| Formula | Symmetry | Case | experimental value | Method | Result |
|---|---|---|---|---|---|
| Hf2ZrRh | P4/mmm | -1.6% uniaxial strain along [110] | - | SG4 | frequency of the lowest Γ-point optical mode (negative values denote imaginary frequencies) 80.80 cm-1 |
| MgAl2O4 spinel | #227 | +2% uniaxial strain along [110], other dimensions held | unstrained MgAl2O4 (Fd-3m): electronic permittivity 2.77 (300 K, infrared reflectance); unstrained MgAl2O4 (spinel, Fd-3m): refractive index 1.718 (at 589 nm) | DFT-PBEsol | frequency of the lowest Γ-point optical mode (negative values denote imaginary frequencies) 249.9 cm-1; average high-frequency dielectric constant 3.136; long-wavelength refractive index n∞ averaged over polarisation directions 1.771 |
| ZnIn2SnO6 | R3 | -2.4% uniaxial strain along [0001] | - | DFT-PBEsol | frequency of the lowest Γ-point optical mode (negative values denote imaginary frequencies) 115.8 cm-1 |
| Hf3S | #167 | - | - | DFT-PBEsol | frequency of the lowest Γ-point optical mode (negative values denote imaginary frequencies) 55.48 cm-1 |
| V3Zn4 | #191 | - | - | DFT-PBEsol | frequency of the lowest Γ-point optical mode (negative values denote imaginary frequencies) 89.70 cm-1 |
| rock salt ScN | #225 | +4.5% uniaxial strain along [111] | - | DFT-r2SCAN | frequency of the lowest Γ-point optical mode (negative values denote imaginary frequencies) 263.2 cm-1 |
| Al2S2ClBr | #8 | +1.2% biaxial strain in the (010) plane | - | rVV10 | frequency of the lowest Γ-point optical mode (negative values denote imaginary frequencies) 50.31 cm-1 |
| AgMg2AlO4 | #121 | - | - | PET-OMat-S (machine-learned potential) | frequency of the lowest Γ-point optical mode (negative values denote imaginary frequencies) 83.81 cm-1 |
| RuGa2 | #70 | at 4.5 GPa | - | DFT (LDA) | frequency of the lowest Γ-point optical mode (negative values denote imaginary frequencies) 88.74 cm-1 |
| Ga3AlPAs3 | #38 | +1.5% biaxial strain in the (001) plane, other dimensions held | - | PBEsol+D3(BJ) | frequency of the lowest Γ-point optical mode (negative values denote imaginary frequencies) 58.91 cm-1 |
| Cs4ZnP2 | #166 | +1.6% biaxial strain in the (0001) plane | - | DFT-r2SCAN | frequency of the lowest Γ-point optical mode (negative values denote imaginary frequencies) 30.12 cm-1; average high-frequency dielectric constant 4.571; long-wavelength refractive index n∞ averaged over polarisation directions 2.138 |
| K5H4F | #166 | +3.6% shear strain between [0001] and [11-20] | - | DFT-PBEsol | frequency of the lowest Γ-point optical mode (negative values denote imaginary frequencies) 48.29 cm-1 |
| Ti2Ag | #139 | - | - | DFT-HSE06 | frequency of the lowest Γ-point optical mode (negative values denote imaginary frequencies) 127.5 cm-1 |
| beta-Mg2Si | - | +3% biaxial strain in the (110) plane, other dimensions held | - | DFT-PBEsol | frequency of the lowest Γ-point optical mode (negative values denote imaginary frequencies) 228.8 cm-1 |
| Nb7Ir | #139 | - | - | DFT-PBEsol | frequency of the lowest Γ-point optical mode (negative values denote imaginary frequencies) 119.0 cm-1 |
| K3LiO2 | Ibam | - | - | r2SCAN+D3(BJ) | frequency of the lowest Γ-point optical mode (negative values denote imaginary frequencies) 50.88 cm-1; average high-frequency dielectric constant 2.891; long-wavelength refractive index n∞ averaged over polarisation directions 1.700 |